First-principles data

When Pr6Fe13Ge (space group I4/mcm) is calculated with r²SCAN (remark: 4f moments left out), the net moment is 0.00 μB per atom.
When rhombohedral Li3Sc3Nb2C4 (space group R-3m) is calculated with r²SCAN, the energy of formation is -0.53 eV per atom.
We ran r²SCAN on hexagonal samarium oxide (space group P6_3) and found that its volume is 16.9 Å³ per atom. Experimentally, Sm2O3 (C2/m) has a volume of 14.97 Å³/atom (diffraction).
When rhombohedral strontium tellurite (space group R3m) is calculated with GW (G0W0@r²SCAN), the calculated band gap is 3.02 eV.
We ran r²SCAN on orthorhombic TiCuAl (space group Imma) and found that its bulk modulus is 134 GPa.
When Na2Be(CO3)2 (space group P-1) is calculated with r²SCAN+rVV10, the energy of formation is -1.94 eV per atom.
When VSbO4 (space group Cmmm) is calculated with r²SCAN+U, the volume is 11.0 Å³ per atom.
When rhombohedral boron monosulfide (space group R-3m) is calculated with r²SCAN+rVV10, the energy of formation is -0.48 eV per atom.
We ran r²SCAN+U on monoclinic SrCo(TeO3)2 (space group P2_1) and found that its calculated band gap is 3.23 eV.
We ran r²SCAN linear response, Monte Carlo on quadruple perovskite LaCu3Fe4O12 and found that its Néel temperature by linear response is 566 K. Measurements on it find a Néel temperature of 393 K (for Fe, of the Fe moments, together with a charge transfer between Cu and Fe).
When Mn6Fe3Se10 (space group C222) is calculated with r²SCAN, by a search for non-collinear orders, the net moment with spins free to turn is 16 μB per formula unit.
We ran r²SCAN+rVV10 on tetragonal rubidium tribromide (space group I4/mcm) and found that its density is 3.78 g/cm³, its energy above competing phases is 42 meV/atom and its cohesive energy is 2.34 eV/atom.
When hexagonal TiPtGa (space group P6_3/mmc) is calculated with r²SCAN, the volume is 15.3 Å³ per atom.
We ran r²SCAN+rVV10 on HeK2SiF6 (space group Fm-3m) and found that its density is 2.80 g/cm³, its energy above competing phases is 22 meV/atom and its cohesive energy is 4.29 eV/atom.
We ran PBE on tetragonal barium sulfate (space group I4_1/amd) and found that its volume is 16.7 Å³ per atom. Experiment gives BaSO4 (Pnma) a volume of 14.44 Å³/atom (diffraction).
When cubic Cs2CaFe(CN)6 (space group Fm-3m) is calculated with r²SCAN, the volume is 20.1 Å³ per atom.
When cubic Eu3BiN (space group Pm-3m) is calculated with PBE, the largest atomic moment is 6.60 μB, the magnetisation is 1.89 T, the size of the spin polarisation at Fermi level is 93 % and the lead of parallel spins over the best other order is 41 meV per magnetic atom.
When orthorhombic NaAlSeCl2 (space group Ima2) is calculated with r²SCAN, the volume is 26.5 Å³ per atom.
When tetragonal TlLaMnO4 (space group P4/nmm) (double counting: following, kelvin: 600) is calculated with PBEsol+DMFT at 600 K, paramagnetic, the gap of the paramagnet by DMFT is 1.3 eV, the paramagnet's largest lasting local moment along one axis by DMFT is 2.9 μB and the largest instantaneous local moment along one axis by DMFT is 3.08 μB.
We ran r²SCAN+U on K2MnPdF6 (space group I4/mmm) and found that its energy of formation is -2.59 eV per atom.
When orthorhombic Cs2SrFeZr2F14 (space group Amm2) is calculated with r²SCAN+U, the density is 4.18 g/cm³ and the energy above competing phases is 40 meV/atom.
We ran r²SCAN+rVV10 on triclinic KF·5H2O (space group P1) (nonmagnetic calculation) and found that its energy of formation is -1.27 eV per atom.
When ZrVP (space group Pnma) is calculated with r²SCAN, the shear modulus is 115 GPa and the Young's modulus is 286 GPa.
When orthorhombic Ta3BN (space group Pnma) (nonmagnetic calculation) is calculated with r²SCAN+rVV10, the calculated band gap is 0.00 eV.